With HSE06 hybrid DFT, we obtain for Ti4PtAg (P4/mmm) a ΔHf of -0.40 eV atom⁻¹.

Calculations on CaCd2ZnO4 (Imma) with DFT (PBEsol) yield a ΔHf of -1.60 eV atom⁻¹.

With TM, we obtain for GaAlPBi (Pmm2, No. 25) a ΔHf of -0.03 eV atom⁻¹.

Calculations on CaZn2GaAl (Imm2) with DFT (PBEsol) yield a density of states within about 0.2 eV of the Fermi energy of 0.364 states/eV per atom, a direction-averaged ωp of 6.004 eV and a direction-averaged ρλ of 11.75 10⁻¹⁶ Ω m².

Calculations on Cd5Se2Te3 (R3m) with HISS yield a computed band gap Eg of 1.37 eV. Measurements on CdSe0.4Te0.6 (alloy) find a band gap of 1.32 eV (minimum of gap versus composition).

With HSE06 hybrid DFT, we obtain for TaWV2P4 (Fmm2) a computed band gap Eg of 0.00 eV.

With r2SCAN meta-GGA, we obtain for Y4PNS2 (P2/m, No. 10) an atomic volume of 20.0 A^3/atom.

With HSE06 hybrid DFT, we obtain for CaZrO3 (Cmcm, No. 63) a ΔHf of -3.36 eV atom⁻¹. Measurements on CaZrO3 (Pnma) find a formation enthalpy of -1776 kJ/mol (powder, 298.15 K, hydrofluoric acid solution calorimetry).

With HLE16, we obtain for In2Te5 (I4/m) a mean electronic dielectric constant ε∞ of 9.732 and a directionally averaged long-wavelength refractive index of 3.120.

Calculations on Al7P2As3Bi2 (R3m, No. 160) with SevenNet-l3i5 (machine-learned potential) yield a C44 of 20.25 GPa, a Poisson's ratio (Voigt–Reuss–Hill average) of 0.316, a polycrystalline longitudinal elastic wave velocity vl of 4.572 km s⁻¹, an aggregate shear-wave velocity VS of 2.371 km s⁻¹ and a Debye temperature from elastic wave velocities of 269.7 K.

Calculations on NaLiMgS2 (P3m1, No. 156) with r²SCAN+D3(BJ) yield an atomic volume of 18.8 A^3/atom.

With r²SCAN+D3(BJ), we obtain for WMo3SSe7 (P3m1) (remark: without LO-TO splitting) a highest Γ-point phonon frequency of 437 cm^-1.

With DD-r²SCANH+SOC, we obtain for Rb2InBiIBr5 (P1, No. 1) a computed band gap Eg of 1.04 eV.

With SevenNet-l3i5 (machine-learned potential), we obtain for YHfIr2 (P4/mmm, No. 123) (remark: without LO-TO splitting) a highest Γ-point phonon frequency of 176 cm^-1.

Calculations on AgMnO2 (C2/m, No. 12) (-2% equibiaxial strain in (100)) with r2SCAN meta-GGA (remark: not the ground state) yield a total magnetic moment per atom of 1.00 μB/atom.

With PET-OMat-S+D3(BJ) (machine-learned potential), we obtain for AlScIn2N4 (C2/m, No. 12) a lowest optical phonon frequency at Γ (imaginary shown as negative) of 127.2 cm^-1, an isotropic average of the lattice thermal conductivity tensor at 300 K of 6.803 W/(m K) and a direction-averaged lattice contribution to the thermal conductivity at 300 K with every element isotopically pure of 6.806 W/(m K).

Calculations on CuAgAl2Se4 (I-4) with PET-OMAD-S (machine-learned potential) yield an atomic volume of 22.6 A^3/atom.

With DFT (PBEsol), we obtain for CdAlGeN3 (P21) a static relative permittivity of 11.0.

With DFT-LDA, we obtain for AgAl7 (P2/m) an atomic volume of 15.8 A^3/atom.

With r2SCAN meta-GGA, we obtain for CdHgS2 (Pmc21, No. 26) a ΔHf of -0.52 eV atom⁻¹.

Calculations on InGa3As3N (Pm, No. 6) (uniaxial strain ∥ [001]: +3.6%) with DFT (PBEsol) (remark: without LO-TO splitting) yield a highest Γ-point phonon frequency of 542 cm^-1.

With GW (G0W0 from HSE06), we obtain for CsNaPH (P3m1, No. 156) a computed band gap Eg of 2.74 eV.

With DFT-LDA, we obtain for Fe3GaSb2 (P6/mmm) a total magnetic moment per atom of 0.00 μB/atom.

With r²SCAN50, we obtain for ScYSe3 (P21/m, No. 11) (fixed ScBiSe3 cell) a computed direct band gap of 4.541 eV.